{"compound": "trigonal W₂Mo₂SeTe₇", "space_group": "P3m1", "system": "+2% [11̄00] uniaxial strain, lateral dimensions fixed", "method": "TASK", "computed smallest direct gap [eV]": 0.414}
{"compound": "monoclinic S₂As₂O₉", "space_group": "P2₁/c", "system": "P = 1 GPa", "method": "r2SCAN+D3(BJ)", "computed smallest direct gap [eV]": 4.974}
{"compound": "triclinic C₆H₈N₁₀O₁₀", "space_group": "P1̄", "system": "ε_biax = +1.6% in the (010) plane, all other strains zero", "method": "rVV10", "computed smallest direct gap [eV]": 2.291}
{"compound": "InAl2As3", "space_group": "Imm2", "method": "GW (G0W0 from PBE)", "computed smallest direct gap [eV]": 1.916}
{"compound": "HfSi5N8", "space_group": "I-4", "system": "+1% biaxial strain in the (001) plane", "method": "GW (G0W0 from HSE06)", "computed smallest direct gap [eV]": 5.271}
{"compound": "Pb4Ga4GeS12", "space_group": "P-421c", "system": "+3.6% biaxial strain in the (001) plane", "experimental value": "unstrained Pb4Ga4GeS12 (P-421c): band gap 2.35 eV (optical spectrum)", "method": "HSE", "computed smallest direct gap [eV]": 3.393, "energy relative to the unstrained cell [meV/atom]": 10.43, "mean in-plane stress, positive in tension [GPa]": 1.760}
{"compound": "monoclinic TaF₃Br", "space_group": "C2/m", "method": "GW (G0W0 from HSE06)", "computed smallest direct gap [eV]": 4.822}
{"compound": "PbMgSeTe", "space_group": "P2/m", "method": "optPBE-vdW", "computed smallest direct gap [eV]": 0.499}
{"compound": "monoclinic SnGe₅Se₁₂", "space_group": "C2", "system": "+2% [100] uniaxial strain, lateral dimensions fixed", "method": "HSE", "computed smallest direct gap [eV]": 2.543}
{"compound": "Pb4GeS4Se", "space_group": "R3m", "method": "HSE", "computed smallest direct gap [eV]": 0.844}
{"compound": "chalcostibite CuSbS₂", "system": "P = 4.5 GPa", "experimental value": "CuSbS2 (Pnma) at ambient pressure: smallest direct gap 1.6 eV (300 K, optical absorption)", "method": "AK13", "computed smallest direct gap [eV]": 1.459}
{"compound": "SnGeSe2", "space_group": "Pm", "system": "+0.75% uniaxial strain along [010]", "method": "HSE06@PBE", "computed smallest direct gap [eV]": 1.370}
{"compound": "PF3", "space_group": "Ama2", "method": "r2SCAN+D3(BJ)", "computed smallest direct gap [eV]": 6.318}
{"compound": "triclinic C₁₀H₅ClO₃", "space_group": "P1̄", "system": "P = 6 GPa", "method": "optB88-vdW", "computed smallest direct gap [eV]": 2.277}
{"compound": "orthorhombic AgCNS", "system": "-1% strain applied along the [001] axis", "method": "evGW0@r2SCAN", "computed smallest direct gap [eV]": 4.064}
{"compound": "orthorhombic GeSe", "system": "+0.75% strain applied along the [010] axis", "experimental value": "unstrained GeSe (Pnma): smallest direct gap 1.15 eV (single crystal, room-temperature absorption)", "method": "DD-RSH-CAM", "computed smallest direct gap [eV]": 1.353}
{"compound": "trigonal CdZnO₂", "space_group": "P3m1", "system": "-1% strain applied along the [11̄00] axis", "method": "HSE", "computed smallest direct gap [eV]": 1.272}
{"compound": "4H-ZnS", "space_group": "P6₃mc", "experimental value": "band gap 3.85 eV (4H)", "method": "B3PW91", "computed smallest direct gap [eV]": 3.580}
{"compound": "monoclinic C₉H₄ClN₃S₂", "space_group": "P2₁/c", "method": "PBEsol0", "computed smallest direct gap [eV]": 3.289}
{"compound": "SrO2", "space_group": "C2/c", "system": "+0.75% shear strain between [010] and [001]", "method": "DFT-LDA", "computed smallest direct gap [eV]": 3.182}
{"compound": "cubic Ba₂PbTiO₆", "space_group": "Fm3̄m", "method": "GW (G0W0 from PBE)", "computed smallest direct gap [eV]": 2.609}
{"compound": "tetragonal Sr₅Bi₂OTe", "space_group": "P4/mmm", "system": "lattice parameters set to Sr₅Bi₂OSe values", "method": "DSH", "computed smallest direct gap [eV]": 1.354}
{"compound": "monoclinic Sr₂PbB₃P₃O₁₅", "space_group": "C2", "system": "+3% [100] uniaxial strain, lateral dimensions fixed", "method": "HSEsol", "computed smallest direct gap [eV]": 6.615}
{"compound": "tetragonal Ba₂TiSnO₆", "space_group": "P4/mmm", "system": "+1.5% strain applied along the [001] axis", "method": "HSE", "computed smallest direct gap [eV]": 3.475}